Compound & Symmetry & System & Functional & Remark & Result & experiment \\
\hline
2H-AgAlO$_2$ & - & +1.5% biaxial strain in (0001), no Poisson relaxation & PBEsol+D3(BJ) & doubtful & directionally averaged hole effective mass (harmonic mean) 2.294 m0 & - \\
antiperovskite Ti$_3$InC & - & - & MACE-MPA-0 (machine-learned potential) & - & formation energy per atom -0.55 eV/atom & - \\
zincblende GaP & F$\bar{4}$3m & - & PET-OMat-S+D3(BJ) (machine-learned potential) & - & volume per atom 20.2 Å3/atom & volume 20.24 Å³/atom (diffraction) \\
rhombohedral Al$_4$As$_3$Sb & R3m & - & PET-OMAD-S (machine-learned potential) & without LO-TO splitting & highest phonon wavenumber at q = 0 (without LO–TO splitting) 362 1/cm & - \\
perovskite BaZrS3 & Pnma & +3% biaxial strain in the (100) plane, other dimensions held & GGA-PBEsol & without LO-TO splitting & highest phonon wavenumber at q = 0 (without LO–TO splitting) 349 1/cm & - \\
monoclinic Cd$_3$AlGaSnO$_8$ & Cm & (010) plane strained biaxially by +2% & SCAN & - & electron effective mass 0.19 m0 & - \\
trigonal ZrMo$_3$N$_4$ & P$\bar{3}$m1 & - & GGA-PBEsol & - & mean density of states in a window of roughly ±0.2 eV centred on E$_F$ 0.379 states/eV per atom & - \\
monoclinic SnGeSi$_{10}$ & Cm & - & HSE06 & - & theoretical minimum direct energy gap 0.858 eV & - \\
orthorhombic TiNbSi$_2$ & Immm & (001) plane strained biaxially by +1% & GGA-PBEsol & - & volume per atom 15.0 Å3/atom & - \\
tetragonal Lu$_4$Mn$_3$O$_{12}$ & I4/mmm & - & PBE+U & - & volume per atom 11.5 Å3/atom & - \\
GeSiO4 & Cmmm & -3% biaxial strain in the (001) plane & GGA-PBE & - & theoretical minimum direct energy gap 3.550 eV & - \\
trigonal TiZr$_2$N$_3$ & P$\bar{3}$m1 & - & LDA & - & formation energy per atom -2.15 eV/atom & - \\
SnS & - & ultrathin sheet, in the unit cell of PbS & HSE06@PBE & - & VBM depth below vacuum 4.89 eV & - \\
cubic VMn$_2$Si & Fm$\bar{3}$m & - & GGA-PBEsol & - & bulk modulus B$_0$ 252 GPa & - \\
cubic CdCo$_3$Mn$_4$O$_{12}$ & Im$\bar{3}$ & - & PBE+U & - & unit-cell edge length a 7.420 Å & - \\
cubic SrZrO$_3$ & - & - & GGA-PBE & - & formation energy per atom -3.26 eV/atom & SrZrO3 (Pnma): formation enthalpy -1767.3 kJ/mol, or -3.6634 eV/atom (298 K) \\
α-quartz SiO2 & P3221 & -2% biaxial strain in the (0001) plane & GGA-PBEsol & - & unit-cell edge length a 4.859 Å; c-axis length 5.473 Å; crystal density 2.674 g cm⁻³; mean nearest-neighbour distance 1.620 Å; shortest center-to-vertex distance in the Si coordination polyhedron 1.620 Å; distance from silicon to the furthest atom in its first coordination sphere 1.625 Å & unstrained SiO2 (low quartz (trigonal), P3121): a = 4.91, c = 5.4 Å (low-temperature form, called beta in source); unstrained SiO2 (β-quartz (low-temperature, trigonal), P3121): density 2.65 g/cm³ (298 K) \\
trigonal Sn$_3$C$_5$Si$_4$ & P3m1 & - & PET-MAD-S 1.6 (machine-learned potential) & - & formation energy per atom 0.92 eV/atom & - \\
hexagonal InGaS$_2$ & P$\bar{6}$m2 & -3.6% axial strain in the [0001] direction & PBE+D3(BJ) & - & unit-cell edge length a 3.747 Å; c-axis length 15.15 Å; crystal density 4.483 g cm⁻³; mean nearest-neighbour distance 2.440 Å; shortest center-to-vertex distance in the Ga coordination polyhedron 2.382 Å; distance from gallium to the furthest atom in its first coordination sphere 2.435 Å & - \\
LiAg3Ir2O6 & C2/m & -3% uniaxial strain along [010], other dimensions held & GGA-PBE & - & magnetic moment per atom 0.17 Bohr magnetons per atom & - \\
monoclinic AuSbSe$_2$ & C2/m & - & GGA-PBE & - & crystal density 8.288 g cm⁻³; mean nearest-neighbour distance 2.778 Å; unit-cell edge length a 7.238 Å; b-axis lattice constant 4.068 Å; c-axis length 7.081 Å; conventional unit-cell parameter β 113.6 degrees & - \\
orthorhombic WMoN$_2$ & Pmm2 & +2% axial strain in the [100] direction & revTPSS & doubtful: the average over energy may be far from the value at the Fermi level itself, and can even change the other way & mean density of states in a window of roughly ±0.2 eV centred on E$_F$ 0.536 states/eV per atom & - \\
L10 PdPt & P4/mmm & - & MACE-MPA-0 (machine-learned potential) & - & volume per atom 15.4 Å3/atom & - \\
monoclinic CaGa$_4$O$_7$ & C2/c & (001) plane strained biaxially by +1% & GGA-PBE & - & volume per atom 14.2 Å3/atom & unstrained CaGa4O7 (C2/c): volume 13.36 Å³/atom (diffraction) \\
orthorhombic RbMnTlF$_6$ & Imma & - & PBE+U & - & unit-cell edge length a 7.760 Å; b-axis lattice constant 8.182 Å; c-axis length 11.31 Å & - \\
InGaPAs & Cm & - & GGA-PBE & - & volume per atom 25.0 Å3/atom & - \\
hexagonal Y$_2$ScAlO$_6$ & P$\bar{6}$m2 & - & r²SCAN & - & bulk modulus B$_0$ 174 GPa & - \\
tetragonal ThFe$_4$Al$_8$ & I4/mmm & - & r²SCAN & doubtful: it includes the strain energy of another functional's geometry & formation energy per atom -0.34 eV/atom & - \\
orthorhombic CdZnSSe & Pmm2 & - & GW (G0W0 from PBE) & - & theoretical band-gap energy 1.62 eV & Cd0.5Zn0.5S0.5Se0.5 (wurtzite, P63mc): band gap 2.45 eV (film, 300 K, optical transmission) \\
Li2TaNbO6 & C2 & +3% uniaxial strain along [001], other dimensions held & PBE0@PBE & - & theoretical band-gap energy 6.60 eV & - \\
AlVTe$_4$ & - & ultrathin sheet, isotropic in-plane strain of +1.6% & GGA-PBE & - & magnetic moment per atom 0.18 Bohr magnetons per atom & - \\
hexagonal KCo$_2$Al$_9$ & P6/mmm & - & LDA & - & volume per atom 16.8 Å3/atom & - \\